Tersoff (force field) run on zinc-blende Si0.5Ge0.5 (F-43m) finished: cell volume per atom = 21.3 Å³ per atom
DFT (r2SCAN) run on InBi (Fm-3m) finished: cell volume per atom = 30.7 Å³ per atom; vs lab value: InBi (P4/nmm): volume = 29.88 Å³/atom (diffraction)
DFT (r2SCAN) run on Cr6FeCoB4 (Amm2), (001)-plane biaxial strain: +1.6% finished: cell volume per atom = 9.1 Å³ per atom
DFT (PBEsol) run on LaY3Si4 (Cm), ordered Cm structure with 44% unlike-atom pairs finished: cell volume per atom = 22.0 Å³ per atom
MACE-MPA-0 (machine-learned potential) run on Ni2PdSn2 (P3m1), +1% biaxial strain in the (0001) plane finished: cell volume per atom = 17.0 Å³ per atom
DFT (PBEsol) run on Ru5RhCo10 (C222) finished: cell volume per atom = 11.3 Å³ per atom
DFT (PBEsol) run on HfRhGa (Pnma) finished: cell volume per atom = 16.3 Å³ per atom
PET-MAD-S 1.6+D3(BJ) (machine-learned potential) run on WSSe (Pm) finished: cell volume per atom = 19.4 Å³ per atom
HSE06+D3(BJ) run on AlOBr (Pmmn) finished: cell volume per atom = 16.0 Å³ per atom
rVV10 run on POF (P21) finished: cell volume per atom = 15.6 Å³ per atom
SOGGA run on TaIrCo6 (P4/mmm) finished: cell volume per atom = 11.3 Å³ per atom
hybrid DFT (HSE06) run on Cd2TaN3 (C2/m), ε_[100] = +0.8%, uniaxial finished: cell volume per atom = 12.5 Å³ per atom
DFT (PBEsol) run on cubic K2GeF6 finished: cell volume per atom = 15.3 Å³ per atom; vs lab value: K2GeF6 (P-3m1): volume = 14.13 Å³/atom (diffraction)
BEEF-vdW run on WCl6 (P-31m) finished: cell volume per atom = 30.1 Å³ per atom; vs lab value: WCl6 (R-3): volume = 25.50 Å³/atom (diffraction)
DFT (r2SCAN) run on Ca6AlSnO2 (Fm-3m), (001)-plane biaxial strain: +3% finished: cell volume per atom = 23.1 Å³ per atom
WC run on V7Ge (Pm-3) finished: cell volume per atom = 13.2 Å³ per atom